Q: What does DFT (PBE) give for cubic CdSe (space group Fm-3m)?
A: The volume per atom is 24 A^3/atom.
When CdSe (P63mc) is measured, the volume is 28.05 Å³/atom (diffraction).

Q: What does DFT (PBE) give for a neutral Hg antisite on the Cd site (HgCd) in trigonal CdHgSe$_2$ (space group P3m1) (36-site supercell, all Δμ = 0 relative to the elemental phases)?
A: The defect formation energy is 0.8 eV.